First-principles data

We ran r²SCAN on Ca₃Y₂Sb₄ (P2₁/c, No. 14) and found that its mean atomic volume is 30.1 Å^3/atom.
When ScVWO₇ (C2/m, No. 12) is calculated with r²SCAN+rVV10, the mean atomic volume is 13.3 Å^3/atom.
When AlSnAsO₄ (P1̄, No. 2) is calculated with r²SCAN+rVV10, the mean atomic volume is 14.0 Å^3/atom.
When Ag₂BiGeO₅ (P2₁/c, No. 14) is calculated with r²SCAN+rVV10, the mean atomic volume is 16.4 Å^3/atom.
We ran r²SCAN on Ti₃Mn₂CuO (Imm2, No. 44) and found that its mean atomic volume is 12.9 Å^3/atom.
When FeMoO₃ (C2/m, No. 12) is calculated with HSE, the mean atomic volume is 11.6 Å^3/atom.
We ran r²SCAN on KSrGeNbO₆ (P4/nmm, No. 129) and found that its mean atomic volume is 11.8 Å^3/atom.
When Zn₂CoO₄ (I4̄2d, No. 122) is calculated with r²SCAN+U, the mean atomic volume is 12.2 Å^3/atom.
When K₂Na₃B₃ (P3̄m1, No. 164) is calculated with r²SCAN, the mean atomic volume is 35.0 Å^3/atom.
When MoSe (Pmm2, No. 25) is calculated with r²SCAN+rVV10, the mean atomic volume is 19.6 Å^3/atom.
We ran r²SCAN+U on Hf₂TiO₅ (Cmcm, No. 63) (spin-restricted) and found that its mean atomic volume is 13.5 Å^3/atom.
When Pd₆CuCd₅ (Immm, No. 71) is calculated with r²SCAN, the mean atomic volume is 16.3 Å^3/atom.
We ran r²SCAN+U on Mn(SO4)F (C2/c) and found that its mean atomic volume is 16.0 Å^3/atom.
When Y₂Ni₂O₅ (I4/mmm, No. 139) is calculated with r²SCAN+U, the mean atomic volume is 12.6 Å^3/atom.
We ran r²SCAN+rVV10 on In₂GeSe₂ (R3m, No. 160) and found that its mean atomic volume is 28.1 Å^3/atom.
When Sr4CoFeN4 (Amm2) is calculated with r²SCAN, the mean atomic volume is 17.9 Å^3/atom.
We ran r²SCAN on NaMgHf3N5 (Cm) and found that its mean atomic volume is 11.6 Å^3/atom.
In experiments on CaC2 (P-1), the volume is 16.32 Å³/atom (diffraction). When calcium dicarbide-II is calculated with r²SCAN+rVV10, the mean atomic volume is 15.8 Å^3/atom.
As measured, VO2 (Pnma) has a volume of 11.21 Å³/atom (diffraction). When paramontroseite vanadium(IV) oxide is calculated with r²SCAN, the mean atomic volume is 10.6 Å^3/atom.
We ran r²SCAN+rVV10 on Zn₃Sb₂As₄ (P2₁, No. 4) and found that its mean atomic volume is 24.8 Å^3/atom.
We ran r²SCAN on Ti₅FeSb₃ (P6₃/mcm, No. 193) and found that its mean atomic volume is 17.6 Å^3/atom.
We ran r²SCAN on Na₄WSe₄S (P2₁2₁2₁, No. 19) and found that its mean atomic volume is 27.2 Å^3/atom.
We ran r²SCAN+U on CuFeRu2O6 (C2/m) and found that its mean atomic volume is 11.0 Å^3/atom.
When Sr₃AuPO₂ (Pbcm, No. 57) is calculated with r²SCAN, the mean atomic volume is 22.5 Å^3/atom.